First-principles data

Task: estimate the GGA-PBE result for LaSc2YO6 (R32).
Answer: average electron effective mass 0.90 m_0

Q: What does PBE+U give for VO (I4/mmm, no. 139)?
A: The calculated VBM–CBM gap is 2.1 eV.

Task: estimate the PET-OMat-S+D3(BJ) (machine-learned potential) result for tetradymite-type Sb2SeTe2 (R-3m) (remark: without LO-TO splitting).
Answer: top zone-centre optical mode 180 cm^-1
When it is measured, the highest zone-centre phonon is 168 cm⁻¹ (rhombohedral tetradymite-type, 300 K, polarised micro-Raman).

Task: estimate the DFT-LDA result for TiPtSe4 (P2/m, no. 10) (remark: doubtful: it includes the strain energy of another functional's geometry).
Answer: ΔH_f -0.7 eV per atom

Task: estimate the GGA-PBE result for Ti2MnFe (P4/mmm, no. 123) (+0.75% (001) biaxial strain) (remark: without LO-TO splitting).
Answer: top zone-centre optical mode 342 cm^-1

Q: What does GGA-PBEsol give for MnS (P63mc, no. 186) (at 2 gigapascals) (remark: doubtful)?
A: The electronic density of states near the Fermi level (within about 0.2 eV) is 0.732 states/eV per atom, the mean Fermi velocity ⟨v_F⟩ is 2.634 10⁵ m/s and the enthalpy relative to the NiAs-type phase is 114.9 meV per atom.

Task: estimate the r²SCAN result for RuAs (P63mc, no. 186).
Answer: electronic density of states near the Fermi level (within about 0.2 eV) 0.574 states/eV per atom, mean Fermi velocity ⟨v_F⟩ 5.232 10⁵ m/s and relative energy E_rel (reference: Pnma structure) 419.9 meV per atom

Task: estimate the r²SCAN result for InScO3 (R-3).
Answer: volume per atom 12 Å³/atom

Task: estimate the GGA-PBE result for SnSi6C7 (R3m, no. 160).
Answer: ΔH_f 0.0 eV per atom

Task: estimate the MACE-MPA-0 (machine-learned potential) result for CuCdAlO3 (P3m1, no. 156) (at 8 gigapascals).
Answer: volume per atom 10 Å³/atom

Q: What does PET-OMat-S (machine-learned potential) give for ThCu2Sn2 (P4/nmm, no. 129) (+1% (001) biaxial strain)?
A: The strain-induced change in total energy is 1.011 meV per atom and the mean biaxial stress (tension positive) is 0.835 GPa.

Task: estimate the GGA-PBEsol result for BaSrTi2O6 (Pmm2, no. 25).
Answer: calculated VBM–CBM gap 1.8 eV
In the lab, Ba0.5Sr0.5TiO3 (alloy, Pm-3m) shows an optical gap of 3.05 eV (film, spin-coated at 5500 rpm on Si, annealed at 850 C, Tauc plot from reflectance).

Q: What does PET-MAD-S 1.6 (machine-learned potential) give for CdSb4 (P21/c, no. 14)?
A: The G_VRH is 11.59 GPa, the modulus of elasticity (Hill average) is 31.03 GPa and the frequency of the highest optical mode at Γ in the computed cell is 171.6 cm^-1.

Q: What does GGA-PBEsol give for Ti2ZnSn (Pmmm, no. 47)?
A: The ΔH_f is -0.3 eV per atom.

Q: What does MACE-MPA-0 (machine-learned potential) give for rock-salt CaSe (Fm-3m, no. 225)?
A: The volume per atom is 27 Å³/atom.

Task: estimate the GGA-PBEsol result for CuZnCr4O8 (I-4m2) (+3.6% biaxial strain in the (100) plane).
Answer: electronic density of states near the Fermi level (within about 0.4 eV) 0.366 states/eV per atom, spin polarization around the Fermi energy -14.92 %, largest atomic spin magnetic moment 2.241 μ_B and strain-induced change in total energy 21.00 meV per atom

Task: estimate the PET-OMAD-S (machine-learned potential) result for InGaN2 (P3m1, no. 156) (-0.75% (0001) biaxial strain) (remark: without LO-TO splitting).
Answer: top zone-centre optical mode 647 cm^-1

Q: What does r²SCAN give for a sheet of Ga2Se2Te (on the lattice of Sb2Se2Te) (remark: doubtful: the gap is so narrow that the bands may be crossed or inverted)?
A: The calculated VBM–CBM gap is 0.0 eV.

Task: estimate the PET-OMat-S (machine-learned potential) result for MnAu2 (I4/mmm, no. 139).
Answer: volume per atom 17 Å³/atom

Task: estimate the PBEsol+U result for RuFeSe4 (P2/m, no. 10).
Answer: average electron effective mass 0.52 m_0

Q: What does GGA-PBE give for GeSi6C7 (R3m, no. 160) (ε = +1% along [11-20], all other strain components zero)?
A: The m_h* (harmonic average over directions) is 0.597 m_0, the strain-induced change in total energy is 1.538 meV per atom and the σ_uniaxial (tensile > 0) is 4.548 GPa.

Task: estimate the RPBE result for CdZnTe2 (P3m1, no. 156).
Answer: calculated direct band gap 0.628 eV

Q: What does HSE06@PBE give for Mg6CdZnSe8 (Cmmm)?
A: The calculated direct band gap is 1.119 eV.

Task: estimate the revPBE result for AgSb2Au (Cmmm).
Answer: electronic density of states near the Fermi level (within about 0.2 eV) 0.387 states/eV per atom and mean Fermi velocity ⟨v_F⟩ 12.42 10⁵ m/s

Q: What does GLLB-SC give for C3Si3N8 (Pm, no. 6)?
A: The calculated direct band gap is 3.994 eV.

Task: estimate the GGA-PBEsol result for Ti3TaSi8 (Cm, no. 8) (under uniaxial strain of +3.6% in the [010] direction).
Answer: distance from Ta to its farthest first-shell neighbor 2.830 Å and mean lateral strain ε_lat -0.952 %

Task: estimate the GGA-PBEsol result for Pt2Mo-type VNi2 (Immm, no. 71) (under uniaxial strain of -2% in the [010] direction).
Answer: lattice constant a 2.519 Å, b-axis lattice constant 3.452 Å, unit cell dimension c 7.557 Å, mass per unit volume 8.509 g cm⁻³, nearest-neighbor distance averaged over all atoms 2.478 Å and distance from nickel to the closest atom in its first coordination shell 2.476 Å
Experimentally, VNi2 (Immm) has a = 2.559, b = 3.549, c = 7.641 Å (diffraction, on the paper's own axes).

Q: What does PBE+D3(BJ) give for In5Ga3Te3Se5 (Cm, no. 8) (ε = -3% along [010], all other strain components zero)?
A: The average electron effective mass is 0.07 m_0.

Q: What does DFT-LDA give for Na3PS4 (P-421c, no. 114) (at 3 gigapascals) (remark: without LO-TO splitting)?
A: The top zone-centre optical mode is 560 cm^-1.
Experiment gives Na3PS4 (P-421c) at ambient pressure a highest zone-centre phonon of 570 cm⁻¹ (powder, 100 K, Raman).

Task: estimate the SevenNet-0 (machine-learned potential) result for TaPbSe2 (P-6m2) (remark: without LO-TO splitting).
Answer: top zone-centre optical mode 238 cm^-1

Task: estimate the r²SCAN result for HfZrNb2Si4 (Pmm2).
Answer: ΔH_f -0.5 eV per atom

Task: estimate the GGA-PBE result for a sheet of WMoS4.
Answer: conduction band minimum below the vacuum level 4.0 eV